DFT results

| compound | space group | system | theory | remark | result | experimental value |
|---|---|---|---|---|---|---|
| hexagonal Li6CS | P-6m2 | biaxially strained by +3% in the (0001) plane, cell otherwise fixed | GGA-PBE | - | density of electronic states g(E) within roughly 0.2 eV on either side of the Fermi level 0.096 states/eV per atom; strain-induced change in total energy 7.038 meV/atom; average in-plane normal stress (+ tensile, − compressive) 3.010 GPa | - |
| SnSi4Ge11 | Pm | -1% biaxial strain in the (010) plane | MACE-MPA-0 (machine-learned potential) | - | strain-induced change in total energy 2.210 meV/atom; average in-plane normal stress (+ tensile, − compressive) -1.530 GPa | - |
| monoclinic InSc2N3 | C2/m | - | LDA | - | computed minimum direct band gap 1.468 eV | - |
| monoclinic NaScZn4P4 | P2/m | - | r²SCAN | - | lowest q = 0 optical phonon frequency ν_opt (minus sign if imaginary) 83.57 1/cm | - |
| tetragonal ordered CsCl0.5Br0.5 | P4mm | -0.5% (001) biaxial strain | GGA-PBE | - | a-axis lattice constant 4.271 Å; c-axis length 25.85 Å; mass per unit volume 4.026 g/cc; mean nearest-neighbor separation 3.696 Å; d_min(Br–first shell) 3.748 Å; first-shell Br bond distance (max.) 3.752 Å | - |
| orthorhombic Al3As2Sb | Imm2 | -1% uniaxial strain parallel to [010] | GGA-PBEsol | - | atomic volume 25 A^3/atom | - |
| hexagonal WMoS2Te2 | P-6m2 | +0.8% (10-10) biaxial strain | rev-vdW-DF2 | - | atomic volume 22 A^3/atom | - |
| PbSnCl4 | R-3m | - | PBE0@PBE | - | computed energy band gap 4.7 eV | - |
| orthorhombic RuCoNiSi6 | Imm2 | sheared by +3% between the [100] and [001] axes | PET-OMat-S (machine-learned potential) | - | strain-induced change in total energy 1.347 meV/atom; τ_shear 1.048 GPa | - |
| BiCr3F12 | Im-3m | - | r²SCAN | - | maximum spin magnetic moment on a single atom 2.870 μB | - |
| rhombohedral Bi3Se4 | R-3m | +0.8% uniaxial strain parallel to [1-100] | LDA | doubtful | strain-induced change in total energy -0.063 meV/atom | - |
| hexagonal close-packed Rb | - | - | r²SCAN | - | atomic volume 95 A^3/atom | Rb (Im-3m): volume 88.70 Å³/atom (90 K, diffraction) |
| rhombohedral ordered AlP0.5Sb0.5 | R3m | +0.8% (0001) biaxial strain | GGA-PBEsol | - | atomic volume 25 A^3/atom | - |
| cubic SnS2 | Fd-3m | +1% uniaxial strain parallel to [110] | GGA-PBEsol | without LO-TO splitting | highest phonon wavenumber at q = 0 (without LO–TO splitting) 315 1/cm | unstrained SnS2 (P-3m1): highest zone-centre phonon 339 cm⁻¹ (single crystal, room-temperature far-infrared reflectivity) |
| Cd2ZnCl6 | - | sheet, +2.4% biaxial strain in its plane | WC | - | ionization potential (IP) 8.1 eV | - |
| SrCu2O3 | Cmmm | - | SevenNet-l3i5 (machine-learned potential) | - | atomic volume 14 A^3/atom | - |
| monoclinic ZnSnGe2O7 | C2 | - | mBJ | - | average electron effective mass 0.37 mₑ | - |
| tetragonal Sr3AlNbO7 | I4mm | biaxially strained by +1% in the (001) plane, cell otherwise fixed | GGA-PBEsol | - | mean nearest-neighbor separation 2.081 Å; d_min(Nb–first shell) 1.900 Å; first-shell Nb bond distance (max.) 2.028 Å | - |
| monoclinic Pb4BeS4Se | Cm | - | GGA-PBEsol | - | avg. NN distance at the Be site (6 neighbors) 2.713 Å | - |
| monoclinic WMo3S3Te5 | Pm | at a pressure of 3 GPa | rev-vdW-DF2 | doubtful | harmonic average of the effective mass of holes over crystal directions 1.914 mₑ | - |
| α-GeTe | R3m | at a pressure of 4.5 GPa | SevenNet-l3i5 (machine-learned potential) | without LO-TO splitting | highest phonon wavenumber at q = 0 (without LO–TO splitting) 47 1/cm | GeTe (rhombohedral, R3m) at ambient pressure: highest zone-centre phonon 122 cm⁻¹ (A1 mode, Raman) |
| cubic Cs4SnS4 | P-43m | - | GGA-PBEsol | without LO-TO splitting | highest phonon wavenumber at q = 0 (without LO–TO splitting) 321 1/cm | - |
| trigonal Ga3NPAs | P3m1 | - | PET-OMAD-S (machine-learned potential) | - | lowest q = 0 optical phonon frequency ν_opt (minus sign if imaginary) 55.33 1/cm | - |
| MgHgZn2S4 | P3m1 | -1.2% biaxial strain in the (0001) plane | GGA-PBE | - | strain perpendicular to the (0001) plane 0.857 % | - |